Computed values

- NaLiBe2P2 in P-3m1, Au substituting for Be, 1 in 8: vdW-DF3-opt2 calculated largest Eg near the Fermi energy 0.629 eV, calculated gap between the highest occupied and lowest unoccupied levels 0.000 eV
- α-PbO2-type magnesium difluoride, Bi_Mg center, 1 in every 8 substituted: WC calculated largest Eg near the Fermi energy 4.578 eV, calculated gap between the highest occupied and lowest unoccupied levels 0.734 eV; vs experimental value: undoped MgF2 (P42/mnm): band gap 12.0 eV
- α-uranic oxide in P-3m1, neutral V_U center, 36 atoms/cell: HSE06 hybrid DFT (remark: doubtful) calculated largest Eg near the Fermi energy 2.296 eV; vs experimental value: UO3 (P-3m1): band gap 2.26 eV (film, UV-vis spectroscopy)
- NaGaGeO4 in I-4, neutral V_Ge center, 35 atoms/cell: HSE06 hybrid DFT calculated largest Eg near the Fermi energy 3.302 eV, calculated gap between the highest occupied and lowest unoccupied levels 3.302 eV, net spin magnetisation per cell 4 μ_B, largest local magnetic moment (spin contribution) 0.832 μ_B
- hafnium trisulphide in P2_1/m, Ru_S center (site 2 of 3), Ru doping level: 8.33%: DD-RSH-CAM calculated largest Eg near the Fermi energy 1.647 eV, calculated gap between the highest occupied and lowest unoccupied levels 1.647 eV, net spin magnetisation per cell 2 μ_B, largest local magnetic moment (spin contribution) 1.434 μ_B; vs experimental value: undoped HfS3 (monoclinic P2_1/m, P21/m): band gap 2.45 eV (single crystal, UV-VIS absorption)
- zinc monoxide in R3m, neutral H_i center, 32 atoms/cell: r²SCAN+D3(BJ)-ATM calculated largest Eg near the Fermi energy 1.077 eV, calculated gap between the highest occupied and lowest unoccupied levels 0.000 eV; vs experimental value: undoped ZnO (phase not stated): band gap 3.2 eV (near room temperature)
- ordered MgSe0.5Te0.5 in Cm, Sb_Se center (site 2 of 2), 1 in every 12 substituted: HSE06 hybrid DFT calculated largest Eg near the Fermi energy 1.448 eV, calculated gap between the highest occupied and lowest unoccupied levels 1.074 eV, net spin magnetisation per cell 1 μ_B, largest local magnetic moment (spin contribution) 0.368 μ_B
- Rb2NaAlH6 in Fm-3m, Sn substituting for Al, 1 in 4: TM (remark: doubtful: the cell isn't fully relaxed) calculated largest Eg near the Fermi energy 1.684 eV, calculated gap between the highest occupied and lowest unoccupied levels 0.000 eV
- In4GaAs4Sb in Imm2, neutral V_As center (site 2 of 4), 30 atoms/cell: HSE06 hybrid DFT calculated largest Eg near the Fermi energy 0.285 eV, calculated gap between the highest occupied and lowest unoccupied levels 0.000 eV
- Al2SiS in I-42d, Se_S center, Se doping level: 10%: HSE06 hybrid DFT calculated largest Eg near the Fermi energy 1.739 eV, calculated gap between the highest occupied and lowest unoccupied levels 1.739 eV
- SrWO4 in C2/c, Rh substituting for W, 1 in 4: PBE0-1/3 (remark: doubtful) calculated largest Eg near the Fermi energy 3.282 eV
- CsCdBiBr6 in P312: HSE06 hybrid DFT calculated largest Eg near the Fermi energy 4.399 eV, calculated gap between the highest occupied and lowest unoccupied levels 4.399 eV